Simulation summary

With DFT-HSE06, we obtain for CrO₃ (space group Ama2) a calculated lowest direct bandgap of 3.443 eV. Experiment gives it an optical gap of 2.0 eV (crystalline). With AM05, we obtain for CoFe₂Pt (space group P4/mmm) (remark: not the ground state) a net spin moment of 0.0 μB/atom. Calculations on GaIn₂Te₄Tl (space group I222) ((100) biaxial strain, ε = -2.4%) with DFT-PBEsol yield a maximum distance from In to its first-shell neighbors of 3.510 Å and an out-of-plane strain normal to (100) of 1.593 %. With DFT-PBEsol, we obtain for O₃PrSm (space group P2/m) a density of states within about 0.4 eV of the Fermi energy of 2.422 states/eV per atom, a DOS spin polarization near E_F of 99.94 % and a maximum spin magnetic moment on a single atom of 5.102 μB. Calculations on Ag₂GeS₃ (space group Cmc2₁) with DFT-r2SCAN yield a CBM effective mass of 0.17 m0. Calculations on Al₄As₃Sb (space group Pmm2) (-2.4% biaxial strain in (100), no Poisson relaxation) with GFN1-xTB (tight binding) yield a softest optical mode frequency at q = 0 (negative if unstable) of -49.36 cm^-1. With MACE-MPA-0 (machine-learned potential), we obtain for cubic CsPbBr3 (space group Pm-3m) (+1.6% uniaxial strain along [111], other dimensions held) an energy relative to the unstrained structure of 0.907 meV per atom and a uniaxial stress (+ tensile, − compressive) of 0.413 GPa. Calculations on CaO₁₂PbSb₄ (space group P3̄1m) with DFT (LDA) (remark: doubtful: it includes the strain energy of another functional's geometry) yield a heat of formation of -1.9 eV/atom. Calculations on N₅NbZr₄ (space group Immm) with DFT-PBE (remark: doubtful: it includes the strain energy of another functional's geometry) yield a heat of formation of -1.6 eV/atom. With PBE+D3(BJ), we obtain for monoclinic MoTe₂ ((001) biaxial strain, ε = -1.6%) a density of states within about 0.4 eV of the Fermi energy of 0.357 states/eV per atom, an energy relative to the unstrained structure of 6.032 meV per atom and an average in-plane normal stress (+ tensile, − compressive) of -2.316 GPa. Calculations on hcp Co with DFT-r2SCAN yield a net spin moment of 1.7 μB/atom. In the lab, Co (P63/mmc) shows a saturation moment per atom of 1.72 μB (single crystal, Magnetization curves down to 2.4 K). Calculations on Mo₄SeTe₇ (space group P3m1) (uniaxially strained by +1% along [11̄00]) with rev-vdW-DF2 yield a calculated band gap of 0.3 eV.